First-principles data

* TiHfGe2O8 [I-4, tetragonal], under biaxial strain of -1.6% in the (001) plane: WC atomic volume 10 A^3/atom
* C18H10Cl2O2S2 [P-1, triclinic]: HSE06+D3(BJ) atomic volume 11 A^3/atom; vs experiment: volume = 11.20 Å³/atom (130 K, diffraction)
* TaTi3C2Ge2 [Pmm2]: r2SCAN atomic volume 14 A^3/atom
* Pd5Ti2Zr [P4mm, tetragonal]: EAM (force field) (remark: doubtful: it relaxed to a cell whose proportions differ from the given one's by over 8%) atomic volume 17 A^3/atom
* Ag3SiTe4 [Pmn2_1, orthorhombic]: SevenNet-l3i5 (machine-learned potential) atomic volume 31 A^3/atom
* Ni5Pd2Fe [I4/mmm, tetragonal], P = 3 GPa: EAM (force field) atomic volume 12 A^3/atom
* Na3ClBr2 [P-3m1]: r2SCAN atomic volume 25 A^3/atom
* CaPdBN [P4/nmm]: rMS-RPBEl atomic volume 14 A^3/atom
* Mn2B [Fddd], -1.5% biaxial strain in the (100) plane: MACE-MPA-0 (machine-learned potential) atomic volume 9 A^3/atom; vs experiment: unstrained Mn2B (I4/mcm): volume = 9.29 Å³/atom (diffraction)
* Ga3Al3Rh4Ir2 [Pmmm, orthorhombic], uniaxial [100] strain of +2.4%: CHGNet 0.3.0 (machine-learned potential) atomic volume 14 A^3/atom
* GeSi7 [Cm]: Tersoff (force field) atomic volume 20 A^3/atom
* Mo7Ti6 [R-3m, rhombohedral]: MACE-MPA-0 (machine-learned potential) atomic volume 17 A^3/atom
* RuYCa2O6 [C2/m, monoclinic]: SevenNet-0 (machine-learned potential) (remark: not the ground state) atomic volume 13 A^3/atom
* SnTi2Ca2O8 [C2/m, monoclinic]: MACE-MPA-0+D3(BJ) (machine-learned potential) atomic volume 13 A^3/atom
* Sb4SSe5 [C2/m, monoclinic]: PET-OMAD-S (machine-learned potential) atomic volume 27 A^3/atom
* CrMoW2N4 [P-62m, hexagonal]: PBEsol atomic volume 9 A^3/atom
* Al4Co8WNb3 [Pm-3m, cubic]: MACE-MPA-0 (machine-learned potential) atomic volume 13 A^3/atom
* Cu2Ta [Cmcm, orthorhombic]: PET-OMat-S (machine-learned potential) atomic volume 14 A^3/atom
* Sr2Rh2GeSi [P4mm]: vdW-DF3-opt1 (remark: doubtful: it relaxed to a cell whose proportions differ from the given one's by over 8%) atomic volume 23 A^3/atom
* Sn3TiS2Se4Te2 [P3m1, trigonal]: r2SCAN+D3(BJ) atomic volume 25 A^3/atom
* Mo8Ni [I4/mmm, tetragonal]: SG4 atomic volume 15 A^3/atom
* Cd6SiO8 [Fm-3m], at 2 GPa: r2SCAN atomic volume 13 A^3/atom
* AlTlPAs [Cm, monoclinic]: MACE-MPA-0 (machine-learned potential) atomic volume 25 A^3/atom
* VNbTa2O10 [Cm, monoclinic]: PBEsol atomic volume 13 A^3/atom